Compound	Symmetry	Case	Theory	Remark	Result	measured
Mo₄S₅Se₃	P3m1, No. 156	under biaxial strain of +2% in the (0001) plane	r2SCAN+D3(BJ)	doubtful: the gap is so narrow that the bands may be crossed or inverted	theoretical minimum direct band gap 0.529 eV	-
Hf₂S₆Zr	R-3, No. 148	under biaxial strain of +1.5% in the (0001) plane	PBE+D3(BJ)	-	a-axis lattice constant 6.346 Å; lattice parameter c 17.12 Å; calculated density 5.343 g/cm^3; mean nearest-neighbor separation 2.549 Å; d_min(Hf–first shell) 2.547 Å; distance from Hf to its farthest first-shell neighbor 2.547 Å	-
MoP	P63/mmc	-	PBEsol+SOC	-	theoretical bandgap energy 0.00 eV	MoP (P-6m2): band gap 0 eV (a metal, no gap)
AsGa₃P₂	P3m1, No. 156	-	GLLB-SC	-	theoretical bandgap energy 2.08 eV	-
Ca₂Cd₂HgMgO₆	Cm, No. 8	-	PBEsol	-	theoretical minimum direct band gap 0.826 eV	-
berlinite (AlO₄P)	-	under biaxial strain of -2.4% in the (11-20) plane	MACE-MPA-0 (machine-learned potential)	-	average volume per atom 13.3 Å^3/atom	unstrained AlO4P (P3121): volume 12.86 Å³/atom (diffraction)
MoO₉W₂	Cmmm, No. 65	-	PBEsol	-	Debye temperature from elastic constants 601.4 K	-
Ga₂InO₆Y	R3, No. 146	-	MACE-MPA-0 (machine-learned potential)	-	bulk modulus B 163 GPa	-
GeSi	I-4m2, No. 119	under biaxial strain of -1.6% in the (001) plane	PBEsol	-	strain perpendicular to the (001) plane 1.238 %	-
cubic Rb₂S	-	under 1 GPa pressure	PBEsol	-	static dielectric constant 5.8	-
Ga3AlO6	R3	+2% biaxial strain in the (0001) plane	PBE	-	average volume per atom 10.0 Å^3/atom	-
Ag3Cu2NiSn2	Pmm2	-	PBEsol	-	a-axis lattice constant 4.470 Å; length of lattice vector b 5.645 Å; lattice parameter c 5.018 Å; calculated density 9.795 g/cm^3; mean nearest-neighbor separation 2.703 Å; d_min(Ni–first shell) 2.648 Å	-
GeSnTe₄	Cmc2₁, No. 36	-	LDA	-	density of states within about 0.4 eV of the Fermi energy 0.414 states/eV per atom	-
rutile F₂Mg	-	under biaxial strain of -2.4% in the (001) plane	r2SCAN+D3(BJ)	-	static dielectric constant 5.1	unstrained F2Mg (P42/mnm): static permittivity 5 (bulk value)
SbSe₂Te₂V	P2/m, No. 10	(100) biaxial strain, ε_∥ = +2%, ε_⊥ = 0	PBEsol	doubtful	E(ε) − E(0) 7.554 meV per atom	-
O₆ThTi₂	C2/c, No. 15	+1% uniaxial deformation along [010], cell otherwise fixed	r2SCAN	without LO-TO splitting	maximum zone-center phonon frequency (no LO-TO splitting) 727 cm⁻¹	unstrained O6ThTi2 (brannerite (monoclinic), C2/m): highest zone-centre phonon 765 cm⁻¹ (ceramic, Raman spectroscopy)